1. calcite-type ZnCO3, +1% isotropic strain within the (0001) plane: DFT-PBEsol volume 9.4 Å³/atom [lab value: unstrained ZnCO3 (R-3c): volume = 9.39 Å³/atom (diffraction)]
2. Cu (Fm-3m): DFT (LDA) bulk modulus 187 GPa [lab value: bulk modulus = 140 GPa (cold-drawn)]